First-principles data

At the PBEsol level, a substitutional Fe impurity at the Al site (next to 4 Al and 10 Li) in Al$_4$Li$_5$ in P$\bar{3}$m1, No. 164 (1/16 substitution) shows a lattice constant a of 4.414 Å, a lattice constant c of 8.271 Å, a mean distance from the doped site to its 14 nearest neighbours of 2.820 Å and a change in volume per atom of -1.561 %.

At the PBEsol level, Cu2GaAlSe4 in I-4 shows a lattice constant a of 5.563 Å and a lattice constant c of 11.05 Å.

At the PBE level, B32 AlLi shows a lattice constant a of 6.354 Å. As measured, it has a = 6.37 Å (δ, cubic).

According to PBE, Zn$_2$CdSe$_3$ in P3m1, No. 156 has a lattice constant a of 4.156 Å, a lattice constant c of 10.26 Å, a density of 5.193 g/cm³, a mean distance to the nearest neighbour of 2.512 Å and a mean distance from Se to its 4 nearest neighbours of 2.555 Å.

At the r²SCAN level, Nb$_2$O$_5$ in Pbam, No. 55 shows a lattice constant a of 5.493 Å, a lattice constant b of 12.36 Å and a lattice constant c of 3.546 Å.

According to r²SCAN, Hg$_3$Cd$_3$Se$_5$Te in P3m1, No. 156 has a lattice constant a of 4.407 Å and a lattice constant c of 21.61 Å.

At the r²SCAN level, K2PtCl6-type WRb$_2$Cl$_6$ shows a lattice constant a of 9.953 Å, a density of 3.823 g/cm³, a mean distance to the nearest neighbour of 2.629 Å and a mean distance from Rb to its 12 nearest neighbours of 3.521 Å. When it is measured, a = 10.02 Å (synchrotron powder X-ray diffraction).

According to PBE+D3(BJ), 4H-GaSe has a lattice constant a of 3.772 Å, a lattice constant c of 31.77 Å, a density of 5.044 g/cm³, a mean distance to the nearest neighbour of 2.460 Å and a mean spacing of the layers of 7.944 Å. In experiments on it, a = 3.755, c = 31.99 Å (4-layer polytype, crystal structure determination). In experiments on GaSe (hexagonal, P63/mmc), the density is 5.03 g/cm³.

At the PBEsol level, Al$_2$GaIn$_3$Sb$_6$ in P$\bar{4}$m2, No. 115 shows a lattice constant a of 4.488 Å and a lattice constant c of 18.89 Å.

At the PBE level, CuPt-ordered Ga$_{0.5}$Al$_{0.5}$As shows a lattice constant a of 4.068 Å and a lattice constant c of 19.92 Å.

At the PBE+D3(BJ) level, WMoSe4 in Pmmn shows a lattice constant a of 3.280 Å, a lattice constant b of 12.76 Å, a lattice constant c of 5.683 Å, a density of 8.321 g/cm³, a mean distance to the nearest neighbour of 2.531 Å and a mean spacing of the layers of 6.377 Å.

At the PBEsol level, MoW$_2$O$_9$ in P$\bar{3}$m1, No. 164 shows a lattice constant a of 5.378 Å, a lattice constant c of 6.584 Å, a density of 6.119 g/cm³, a mean distance to the nearest neighbour of 1.899 Å and a mean distance from W to its 6 nearest neighbours of 1.904 Å.